DFT-HSE06 gives alpha-MoB2 [P6/mmm] (-1% uniaxial strain along [1-100]) a cell volume per atom of 8.6 Å^3/atom. In the lab, unstrained MoB2 (P6/mmm) shows a volume of 8.27 Å³/atom (diffraction).
PET-MAD-S 1.6 (machine-learned potential) gives ordered Hf$_{0.5}$Zr$_{0.5}$Ga [I4$_1$md, no. 109] a cell volume per atom of 18.8 Å^3/atom.
PET-OMat-S (machine-learned potential) gives Ag$_3$Cu$_3$Ga$_2$ [Pmmm, no. 47] a cell volume per atom of 15.1 Å^3/atom.
LAK predicts that Ag2CO3 [P21/m] (+1.5% uniaxial strain along [100]) has a cell volume per atom of 13.3 Å^3/atom. As measured, unstrained Ag2CO3 (P21/m) has a volume of 12.57 Å³/atom (diffraction).
DFT-r2SCAN predicts that Lu5Se4S [I4/mmm] has a cell volume per atom of 21.6 Å^3/atom.
DFT-HSE06 gives InNbP$_2$O$_8$ [C2/m, no. 12] (under 9 GPa) a cell volume per atom of 12.7 Å^3/atom.
HSEsol gives Al$_2$Cu$_3$ [R$\bar{3}$m, no. 166] a cell volume per atom of 13.1 Å^3/atom.
SG4 predicts that AgSbSe [Pnma, no. 62] has a cell volume per atom of 28.4 Å^3/atom.
PET-OMAD-S (machine-learned potential) predicts that TaV$_3$Cu$_2$ [Pm, no. 6] has a cell volume per atom of 13.2 Å^3/atom.
r2SCAN+rVV10 predicts that GeIF3 [Cmc21] (at 3 GPa) has a cell volume per atom of 18.3 Å^3/atom.
PET-OMat-S (machine-learned potential) predicts that Co$_3$Ni$_3$GeSi$_5$ [Pmm2, no. 25] has a cell volume per atom of 11.7 Å^3/atom.
PET-OMAD-S (machine-learned potential) predicts that PbZn$_7$O$_8$ [P3m1, no. 156] ((0001) biaxial strain, ε = +3%) has a cell volume per atom of 13.1 Å^3/atom.
PET-OMat-S (machine-learned potential) predicts that NbW$_2$Mo$_3$Co$_7$ [R3m, no. 160] has a cell volume per atom of 12.9 Å^3/atom.
GFN1-xTB (tight binding) gives Al$_4$NPAs$_2$ [P$\bar{4}$m2, no. 115] a cell volume per atom of 18.7 Å^3/atom.
PET-OMat-S (machine-learned potential) gives MgHfCo$_2$ [Fm$\bar{3}$m, no. 225] a cell volume per atom of 14.4 Å^3/atom.
r2SCAN+D3(BJ) predicts that In$_4$Ga$_2$Se$_5$S [P3m1, no. 156] has a cell volume per atom of 27.3 Å^3/atom.
DFT-PBEsol predicts that Cu$_2$GaAlO$_2$Se$_2$ [C2, no. 5] has a cell volume per atom of 15.7 Å^3/atom.
MACE-MPA-0 (machine-learned potential) gives Ni7Cu2 [C2/m] a cell volume per atom of 11.1 Å^3/atom.
DFT-r2SCAN predicts that V$_7$Mo [P4/mmm, no. 123] has a cell volume per atom of 13.5 Å^3/atom.
DFT-r2SCAN predicts that tungsten diarsenide [C2/m, no. 12] ((100) biaxial strain, ε = +1.2%) has a cell volume per atom of 17.3 Å^3/atom.
OFR2 predicts that ScSb [P4/mmm] has a cell volume per atom of 23.1 Å^3/atom. In experiments on ScSb (Fm-3m), the volume is 25.05 Å³/atom (diffraction).
DFT-PBEsol gives SrVS$_3$ [Cmc2$_1$, no. 36] a cell volume per atom of 19.7 Å^3/atom.
rev-vdW-DF2 gives tetragonal barium metatitanate [P4mm, no. 99] a cell volume per atom of 13.2 Å^3/atom. Experiment gives it a volume of 12.85 Å³/atom (diffraction).
DFT-PBEsol predicts that Ti6AgSe8 [R-3] has a cell volume per atom of 21.1 Å^3/atom.